{"compound": "L1₂-ordered AgPd3", "method": "MACE-MPA-0 (machine-learned potential)", "mixing enthalpy (reference states: Ag and Pd, both in space group Fm-3m) [meV/atom]": -25.06}
{"compound": "orthorhombic InGaAlAs3(010)", "space_group": "Imm2, No. 44", "system": "6.2 Å film", "method": "HSE06@PBE", "theoretical band gap Eg [eV]": 0.77}
{"compound": "ZrNiAl", "space_group": "P-62m", "method": "PBE", "a-axis lattice constant [Å]": 6.876, "lattice parameter c [Å]": 3.535, "measured": "a = 6.915 Å (X-ray diffraction)"}
{"compound": "trigonal Mo4Cr4CN7", "space_group": "P3m1, No. 156", "system": "In dopant on a Cr site (site 4 of 4), 25% In", "method": "r²SCAN", "remark": "doubtful", "DOS near EF (about ±0.4 eV) [states/eV per atom]": 0.487}
{"compound": "orthorhombic LaGa2", "space_group": "Cmmm, No. 65", "system": "neutral La vacancy, under -2.4% of biaxial strain in the (11-20) plane, 24-atom cell", "method": "PBEsol", "average outward movement of the atoms coordinating the defect site [Å]": -0.050, "maximum atomic displacement in the host lattice [Å]": 0.384}
{"compound": "tetragonal Ba2ZrRuO6", "space_group": "P4/mmm, No. 123", "method": "r²SCAN", "DOS near EF (about ±0.4 eV) [states/eV per atom]": 0.201, "spin polarization near the Fermi level [%]": -74.51, "highest spin moment of any atom [μ_B]": 1.175}
{"compound": "trigonal In2Ga2Se3Te", "space_group": "P3m1, No. 156", "method": "HSE06", "theoretical maximum bandgap in the neighbourhood of the Fermi energy [eV]": 0.557, "theoretical electronic gap between occupied and empty levels [eV]": 0.557}
{"compound": "orthorhombic PdPtGeSi", "space_group": "Pmn2_1, No. 31", "method": "WC", "DOS near EF (about ±0.4 eV) [states/eV per atom]": 0.271}
{"compound": "defect chalcopyrite HgGa2Se4", "method": "WC", "theoretical maximum bandgap in the neighbourhood of the Fermi energy [eV]": 0.939, "theoretical electronic gap between occupied and empty levels [eV]": 0.939, "measured": "band gap 1.95 eV (single crystal, photoelectric measurements)"}
{"compound": "rhombohedral ordered CdS0.5Se0.5(11-20)", "space_group": "R3m, No. 160", "system": "6.3 Å film", "method": "PBE+D4", "EA [eV]": 4.04}
{"compound": "trigonal TaNb3V2N6", "space_group": "P3m1, No. 156", "system": "W dopant on a Nb site (site 2 of 3), 16.7% W", "method": "r²SCAN", "a-axis lattice constant [Å]": 2.885, "lattice parameter c [Å]": 16.79, "mean distance between the dopant and its 6 nearest neighbours [Å]": 2.168, "volume change per atom [%]": -0.520}
{"compound": "β-WB", "space_group": "Cmcm", "system": "(001) surface, 6.2 Å film", "method": "r²SCAN", "workfunction [eV]": 4.46}
{"compound": "orthorhombic ordered Mg0.8Zn0.2O(001)", "space_group": "Immm, No. 71", "system": "22.6 Å film", "method": "PBE", "EA [eV]": 2.81}
{"compound": "In3NAs2", "space_group": "Imm2", "system": "(100) surface, 8.0 Å film", "method": "PBEsol", "surface energy [J/m2]": 0.56}
{"compound": "orthorhombic HfSnO4(010)", "space_group": "Cmmm, No. 65", "system": "13.8 Å film", "method": "PBEsol", "remark": "doubtful: it includes the strain energy of another functional's geometry", "surface energy [J/m2]": 1.25}
{"compound": "monoclinic Cd2ZnS3", "space_group": "C2, No. 5", "method": "WC", "remark": "doubtful: it includes the strain energy of another functional's geometry", "enthalpy of formation [eV/atom]": -0.69}
{"compound": "monoclinic ordered Mg0.6Zn0.4O(100)", "space_group": "C2/m, No. 12", "system": "13.0 Å film", "method": "LDA", "VBM depth below vacuum [eV]": 4.25}
{"compound": "3R-WS2", "system": "P dopant on a S site (site 1 of 2), 1 in 24", "method": "r2SCAN+D3(BJ)", "a-axis lattice constant [Å]": 3.180, "lattice parameter c [Å]": 18.30, "mean distance between the dopant and its 3 nearest neighbours [Å]": 2.424, "volume change per atom [%]": -0.858}
{"compound": "trigonal ordered PbS0.5Se0.5", "space_group": "P3m1, No. 156", "method": "PBEsol", "atomic volume [A^3/atom]": 33.1}
{"compound": "monoclinic BiSbTe3", "space_group": "C2/m, No. 12", "method": "vdW-DF-C09", "enthalpy of formation [eV/atom]": -0.18}
{"compound": "SnSi3Ge4", "space_group": "R3m", "system": "neutral Si-on-Sn antisite, 32-atom cell, from the pure elements", "method": "PET-OMat-S (machine-learned potential)", "formation energy [eV]": -0.31}
{"compound": "H2MnO2", "system": "nanosheet", "method": "LDA", "EA [eV]": 0.35}
{"compound": "cubic MoCo3(111)", "space_group": "Pm-3m, No. 221", "system": "4.1 Å film", "method": "PET-OMat-S (machine-learned potential)", "surface energy [J/m2]": 2.28}
{"compound": "Ga3AlAs2P2", "space_group": "P1", "system": "Cd substituting for Ga (site 3 of 3), 1 in 12", "method": "r2SCAN+rVV10", "theoretical maximum bandgap in the neighbourhood of the Fermi energy [eV]": 1.403, "theoretical electronic gap between occupied and empty levels [eV]": 0.000}